1. MoReS3Te (space group P3m1): LAK total magnetic moment per atom 0.15 μ_B/atom
2. LaCrGe3 (space group P63/mmc), +1.5% uniaxial strain along [11-20]: vdW-DF-cx total magnetic moment per atom 0.27 μ_B/atom; vs expt.: unstrained LaCrGe3 (hexagonal, P63/mmc): saturation moment per atom 0.25 μB
3. trigonal RuSbBr6 (space group No. 162): DFT-LDA (remark: doubtful: the smearing may have much effect on the result) total magnetic moment per atom 0.05 μ_B/atom
4. monoclinic Mn2P2S3Se3 (space group No. 8), -0.5% biaxial strain in the (001) plane: rev-vdW-DF2 total magnetic moment per atom 0.00 μ_B/atom
5. tetragonal Co3Pt2Cu3 (space group No. 99), +5.4% shear strain between [001] and [110]: DFT-LDA total magnetic moment per atom 0.68 μ_B/atom
6. lithiophilite (LMP): SCAN (remark: not the ground state) total magnetic moment per atom 0.71 μ_B/atom
7. rhodochrosite (MnCO3) (space group R-3c), -0.5% uniaxial strain along [11-20]: DFT (PBEsol) total magnetic moment per atom 0.00 μ_B/atom
8. tetragonal Sr2HfMnO6 (space group No. 123): DFT (PBEsol) (remark: not the ground state) total magnetic moment per atom 0.31 μ_B/atom
9. MgNiO2 (space group R-3m), -2.4% biaxial strain in the (0001) plane: PW91 total magnetic moment per atom 0.00 μ_B/atom
10. ZrVSe4 (space group Pc): DFT-LDA total magnetic moment per atom 0.17 μ_B/atom
11. CoPd (space group R-3m): DFT (PBEsol) (remark: doubtful: the k-mesh, or the interpolation on it, may be too coarse) total magnetic moment per atom 1.09 μ_B/atom; vs expt.: CoPd (phase not stated): saturation moment per atom 1.16 μB
12. Ni (space group Fm-3m), at 3 GPa: DFT (PBEsol) total magnetic moment per atom 0.62 μ_B/atom; vs expt.: Ni (fcc, Fm-3m) at ambient pressure: saturation moment per atom 0.6 μB